We ran AM05 on CaAuAlSi2 (I-4m2, tetragonal) and found that its atomic volume is 18 Å³/atom.

We ran r²SCAN on NaSbTi2O6 (C2/m, monoclinic) and found that its atomic volume is 15 Å³/atom.

When solid hydrogen peroxide (HO) (P41212, tetragonal) ((110)-plane biaxial strain: +0.8%) is calculated with r2SCAN+D3(BJ), the atomic volume is 7 Å³/atom. In the lab, unstrained HO (P41212) shows a volume of 8.24 Å³/atom (diffraction).

We ran BEEF-vdW on Co5Al4Ge (P4/mmm, tetragonal) (+1% [001] uniaxial strain) and found that its atomic volume is 12 Å³/atom.